ScAuO2 (space group P63/mmc), +1% biaxial strain in the (0001) plane / LAK (remark: doubtful) / electron effective mass m* 0.78 m_e
tetragonal Hf1 Si1 Ti1 (space group P4/nmm) / DFT-LDA / mean density of states in a window of roughly ±0.2 eV centred on E_F 0.781 states/eV per atom / ΔE relative to P-62m 13.74 meV/atom
rhombohedral Bi1 Fe1 La3 (space group R3m) / HSE / mean atomic volume 29.2 Å3/atom
tetragonal Ge1 Hf1 Si3 W1 (space group P4mm) / PET-OMAD-S (machine-learned potential) / G_Hill 110.7 GPa / Hill-averaged Young's modulus 271.1 GPa / C11 252.1 GPa / C12 125.9 GPa / C13 97.74 GPa / C33 332.6 GPa
Au2SnSb (space group R-3m), -1.5% biaxial strain in the (11-20) plane / HSE12s / mean atomic volume 22.9 Å3/atom
rhombohedral Ca1 O6 Sn1 Y2 (space group R3), +4.5% (10-10) biaxial strain / GGA-PBEsol (remark: without LO-TO splitting) / highest optical phonon frequency at Γ 557 1/cm
tetragonal Pd2 V3 (space group I4/mmm) / r²SCAN / mean atomic volume 13.9 Å3/atom
orthorhombic ordered ZrMoAl0.75Ga0.25 (space group Amm2), +2.4% (001) biaxial strain / PET-OMat-S (machine-learned potential) / minimum optical phonon frequency ω_min at the Γ point (imaginary modes negative) 66.05 1/cm
ZnBe4SSe4 (space group I-4m2) / r²SCAN / mean atomic volume 17.6 Å3/atom
RuCuZn (space group P4/nmm), on the lattice of RuCuAl / r²SCAN / mean density of states in a window of roughly ±0.2 eV centred on E_F 0.269 states/eV per atom
monoclinic ordered Cs2Si0.5Ge0.5S3 (space group Cm), under 4 GPa pressure / GGA-PBEsol / minimum optical phonon frequency ω_min at the Γ point (imaginary modes negative) 20.61 1/cm
tetragonal ordered In0.25Ga0.5Al0.25P (space group P-42m) / DD-r²SCANH / calculated bandgap 2.27 eV
tetragonal As1 La1 N1 Pt1 (space group P4/nmm) / GGA-PBEsol / mean density of states in a window of roughly ±0.2 eV centred on E_F 0.478 states/eV per atom
cubic Ag1 Lu1 Mg2 (space group F-43m) / r²SCAN / C44 46.91 GPa / Hill-averaged Poisson ratio 0.298 / polycrystalline P-wave velocity 3.859 km/s / S-wave velocity of the polycrystalline material 2.072 km/s / elastic Debye temperature θ_D 248.6 K
orthorhombic Nb1 Si2 Ti1 (space group Amm2) / GGA-PBEsol / mean atomic volume 14.8 Å3/atom
Hg3CdSe2Te2 (space group R3m), on the lattice of Hg3ZnSe2Te2 / GGA-PBEsol / minimum optical phonon frequency ω_min at the Γ point (imaginary modes negative) 13.53 1/cm
MgZnSi2P4 (space group I-4) / HSE / calculated E_g (direct) 2.036 eV
hexagonal Pd3 Pt1 (space group P-6m2) / r²SCAN / basal-plane ρλ 4.045 10⁻¹⁶ Ω m² / ρλ along the c-axis 8.371 10⁻¹⁶ Ω m²
tetragonal Ag2 Cu1 In1 (space group P4/mmm) / PET-OMat-S (machine-learned potential) / C44 30.63 GPa / Hill-averaged Poisson ratio 0.383
L21 MnNi2Al / TPSS / formation enthalpy -0.41 eV/atom [measured: MnNi2Al (alloy, Pm-3m): formation enthalpy -128 kJ/mol (high-temperature direct reaction calorimetry)]
Ta2AlC MAX phase (space group P63/mmc) / r²SCAN / D_calc 11.67 g/cm^3 / mean nearest-neighbour (NN) spacing 2.344 angstrom / a-axis lattice constant 3.074 angstrom / c-axis lattice parameter 13.93 angstrom / avg. NN distance at the Ta site (3 neighbors) 2.176 angstrom [measured: density 11.82 g/cm³, a = 3.079, c = 13.854 Å (polycrystal, experiment)]
tetragonal As1 In2 N1 (space group P4/mmm), under 2 GPa pressure / r²SCAN / minimum optical phonon frequency ω_min at the Γ point (imaginary modes negative) -178.5 1/cm
rhombohedral ordered MgS0.25Te0.75 (space group R3m) / GGA-PBEsol / calculated bandgap 1.74 eV
Ta5NbAs2P4 (space group P1) / PET-MAD-S 1.6 (machine-learned potential) / mean atomic volume 16.3 Å3/atom